First-principles data

We ran r²SCAN+U, with HSE06's ε∞ on CuNiV4O12 (C2) and found that its highest optical phonon frequency for q → 0 including the nonanalytic term is 1041 cm-1 and its zero-frequency birefringence is 0.92.
When DyPt8P2 (C2/m) is calculated with r²SCAN, the modulus of rigidity (G) is 53 GPa and the E-modulus is 146 GPa.
When Ni5InAs (P4/mmm) is calculated with r²SCAN, the modulus of rigidity (G) is 71 GPa and the E-modulus is 187 GPa.
We ran vdW-DF-cx on Ta3S2 (I4/mmm) and found that its crystal density is 12.23 g/cc, its formation energy with respect to competing phases is 115 meV/atom and its N(EF) is 0.46 per eV per atom.
We ran GGA-PBEsol on Ti2Si (I4/mcm) and found that its crystal density is 4.53 g/cc, its formation energy with respect to competing phases is 8 meV/atom and its N(EF) is 0.47 per eV per atom.
When Mg4Te3Se (P-4m2) is calculated with r²SCAN+rVV10, the crystal density is 3.69 g/cc, the formation energy with respect to competing phases is 18 meV/atom and the cohesive energy per atom is 3.30 eV atom⁻¹.
We ran r²SCAN+U with independent particles and r²SCAN+U's gap, at long wavelengths on Na5GdMo4O16 (I41/a) and found that its Δn(ω→0) in the IPA is 0.004 and its zero-frequency IPA refractive index n(0) is 1.98.
When SnV6O12 (P-1) is calculated with r²SCAN+U, the net magnetic moment μ is 0.00 μ_B/atom.
When Cs3Tl(SO4)2 (Pmn21) is calculated with r²SCAN, the computed bandgap is 5.32 eV.
When bütschliite K2Ca(CO3)2 is calculated with rev-vdW-DF2, the crystal density is 2.63 g/cc and the formation energy with respect to competing phases is -16 meV/atom. Experimentally, K2Ca(CO3)2 (R-3m) has a density of 2.61 g/cm³ (bütschliite, X-ray density).
When CdZnS2 (P-4m2) is calculated with a model fitted to full electron-phonon transport (PBEsol, on bands fitted to HSE06's), the peak directionally averaged thermoelectric power factor for electrons, predicted by a model fit to full matrix elements is 3.8 μW/(cm K²).
We ran Boltzmann equation in r²SCAN+rVV10 on AlS (P63/mmc) and found that its ratio of coherence conductivity κc to total lattice thermal conductivity κL at 300 K (BTE with the r2SCAN functional) is 0.22 % and its mean relative phonon linewidth at 300 K (dispersion-corrected r2SCAN) is 0.6 %.
When LaPd5 (P6/mmm) is calculated with GGA-PBEsol, the volume is 17.9 Å3/atom. When LaPd5 (P6/mmm) is measured, the volume is 17.97 Å³/atom (diffraction).
When Sc3Se2S2 (C2/m) is calculated with r²SCAN, the volume is 21.3 Å3/atom.
When Ni37O40 (I4/mmm) is calculated with r²SCAN+U, the volume is 9.4 Å3/atom.
When TcRu (P-6m2) is calculated with r²SCAN, the volume is 13.8 Å3/atom.